Calculated properties

* TiFeCo4 in F-43m: DFT-r2SCAN (remark: doubtful) average DOS within approximately ±0.2 eV of the Fermi level 0.889 states/eV per atom, degree of spin polarisation around EF -49.23 %, largest atomic spin magnetic moment 3.077 μ_B
* Fe3Ge in Pm-3m: DFT-PBEsol average DOS within approximately ±0.2 eV of the Fermi level 0.770 states/eV per atom, average band velocity magnitude at EF 2.393 10⁵ m/s, degree of spin polarisation around EF -65.52 %, largest atomic spin magnetic moment 2.107 μ_B, MCA energy (positive for easy-axis anisotropy) 0.000 meV atom⁻¹, MAE density (easy axis if positive) 0.000 MJ/m³ [lab value: ordered moment 2.2 μB (for Fe, magnetization and Mossbauer spectroscopy)]
* La2CoAg in P2/m: DFT-r2SCAN average DOS within approximately ±0.2 eV of the Fermi level 0.853 states/eV per atom, average band velocity magnitude at EF 3.607 10⁵ m/s, E − E(P21/m) 59.64 meV atom⁻¹
* Hf6MoCu in Pmmm, using the Ti6MoCu cell parameters: DFT-HSE06 average DOS within approximately ±0.2 eV of the Fermi level 0.620 states/eV per atom
* Fe2PtPd2Ni2 in C2/m: DFT-PBEsol average DOS within approximately ±0.2 eV of the Fermi level 0.916 states/eV per atom, degree of spin polarisation around EF -69.86 %, largest atomic spin magnetic moment 2.962 μ_B
* Cr3Ge in Pm-3n: AM05 average DOS within approximately ±0.2 eV of the Fermi level 0.745 states/eV per atom
* Sc2PtGa in P4/mmm: r2SCAN+rVV10 average DOS within approximately ±0.2 eV of the Fermi level 0.400 states/eV per atom, average band velocity magnitude at EF 5.629 10⁵ m/s
* NbWMoS6 in P3m1, +3% uniaxial strain along [11-20], other dimensions held: rev-vdW-DF2 average DOS within approximately ±0.2 eV of the Fermi level 0.311 states/eV per atom
* Ta2AlSe2 in R-3m: r2SCAN-L average DOS within approximately ±0.2 eV of the Fermi level 0.470 states/eV per atom
* Zr6CrSb2 in P-62m, -1.5% [1-100] uniaxial strain: DFT-HSE06 average DOS within approximately ±0.2 eV of the Fermi level 0.500 states/eV per atom, E(ε) − E(0) 1.817 meV atom⁻¹, uniaxial stress (tension positive) -1.359 GPa
* BaRh2O6 in P-31m: DFT-PBEsol average DOS within approximately ±0.2 eV of the Fermi level 0.690 states/eV per atom
* NbGe2 in I4/mmm, under biaxial strain of -1.5% in the (001) plane: r2SCAN+D3(BJ)-ATM+SOC average DOS within approximately ±0.2 eV of the Fermi level 0.277 states/eV per atom, average band velocity magnitude at EF 7.458 10⁵ m/s, E(ε) − E(0) 8.307 meV atom⁻¹, direction-averaged in-plane stress σip (positive for tension) -5.551 GPa
* SbGa3N2As2 in Cm, at p = 3 GPa: DFT-HSE06 average DOS within approximately ±0.2 eV of the Fermi level 0.147 states/eV per atom
* TiMn2P2 in I4/mmm: PBEsol+SOC average DOS within approximately ±0.2 eV of the Fermi level 0.990 states/eV per atom
* In2Sn7 in P-31m, (0001) in-plane biaxial strain of +1%, no out-of-plane cell relaxation: DFT-PBEsol average DOS within approximately ±0.2 eV of the Fermi level 0.450 states/eV per atom, direction-averaged in-plane stress σip (positive for tension) 1.192 GPa
* V2Pd3Pt3 in Pmmm: DFT-r2SCAN average DOS within approximately ±0.2 eV of the Fermi level 0.744 states/eV per atom, degree of spin polarisation around EF 47.17 %, largest atomic spin magnetic moment 1.335 μ_B
* IrCoAl2 in P4/mmm, under biaxial strain of +1% in the (001) plane: r2SCAN+SOC average DOS within approximately ±0.2 eV of the Fermi level 0.203 states/eV per atom, largest atomic spin magnetic moment 0.644 μ_B, maximum absolute site-resolved orbital moment m_orb 0.020 μ_B
* L10 TiAl, +1.5% [110] uniaxial strain: DFT-r2SCAN average DOS within approximately ±0.2 eV of the Fermi level 0.814 states/eV per atom, average band velocity magnitude at EF 4.015 10⁵ m/s, E(ε) − E(0) 1.474 meV atom⁻¹, uniaxial stress (tension positive) 2.197 GPa
* Zr2InN MAX phase: HISS average DOS within approximately ±0.2 eV of the Fermi level 0.339 states/eV per atom
* Mg2Pt2ZnIn in P-4m2: DFT-PBEsol average DOS within approximately ±0.2 eV of the Fermi level 0.412 states/eV per atom, G_Hill 15.90 GPa, polycrystalline Young's modulus (Hill) 45.10 GPa, single-crystal elastic constant C11 116.9 GPa, single-crystal elastic constant C12 81.99 GPa, single-crystal elastic constant C13 77.25 GPa
* LaCdGa in P63/mmc: HISS average DOS within approximately ±0.2 eV of the Fermi level 0.365 states/eV per atom
* Mg5Pd4Pt in P4/mmm, sheared by +1.12% between the [100] and [001] axes: DFT-HSE06 (remark: doubtful) average DOS within approximately ±0.2 eV of the Fermi level 0.230 states/eV per atom
* hcp Lu: vdW-DF2 average DOS within approximately ±0.2 eV of the Fermi level 1.792 states/eV per atom, average band velocity magnitude at EF 2.819 10⁵ m/s
* Ag3Au3O4 in R-3m: rSCAN average DOS within approximately ±0.2 eV of the Fermi level 0.699 states/eV per atom